First-principles data

crystal	symmetry	method	remark	result	measured
CaBe2As2	P-3m1	HSE06+D3	-	enthalpy of formation -0.75 eV atom⁻¹	-
Sc₃TcAl₃Ge₂	P-62m	PBEsol with the coupling to phonons	-	Sommerfeld coefficient 11.98 mJ/(mol K²)	-
CsPbPSe4	Pnma	DFT (r2SCAN)	-	high-frequency relative permittivity 5.90	-
TiAl3-type Pd3In	I4/mmm	DFT (r2SCAN)	-	Allen-Dynes logarithmic average frequency ωln calculated with the r2SCAN functional 13.1 meV; electron–phonon coupling constant times mean square phonon energy 31 meV²	-
Cd3Se2Br2	P-4m2	r2SCAN+D4	-	minimum energy spacing between the highest and second-highest valence bands near the band edge 0.00 eV; mh* along the lightest direction 0.79 m₀; maximum eigenvalue of the hole effective-mass tensor 3.62 m₀; splitting between the top two valence bands at the VBM 0.00 eV; mean in-plane effective mass of electrons me* 0.19 m₀	-
Li₂TlSn	Fm-3m	DFT (r2SCAN)	-	net magnetic moment μ 0.00 μB per atom	-
Na₃Mg₂CdBi₃	Cc	r2SCAN+rVV10	-	density 5.70 g/cm^3; E_coh 2.20 eV atom⁻¹; density of states at the Fermi energy 0.002 per eV per atom	-
Mg₂BiI	R-3m	DFT (r2SCAN)	-	mean atomic volume 32.0 Å^3/atom	-
silver mercury iodide	I-42m	TASK	-	calculated smallest vertical gap minus fundamental gap at the TASK level 0.00 eV	-
KAsH₂	C2	r2SCAN, from the elastic constants	-	polycrystalline longitudinal sound velocity 3.11 km/s; S-wave velocity VS of the polycrystalline aggregate 1.82 km/s; Debye temperature θD calculated from elastic constants 213 K	-
rhombohedral bismuth(III) telluride	R-3m	r2SCAN+rVV10	without LO-TO splitting	highest optical phonon frequency at Γ 146 cm-1	highest zone-centre phonon = 137.6 cm⁻¹ (4 K, Raman scattering)
ErCd₂Ga₂	I4/mmm	PBEsol, at 300 K with vibrations	-	V(300 K) from PBEsol including phonons 20.48 Å^3/atom	-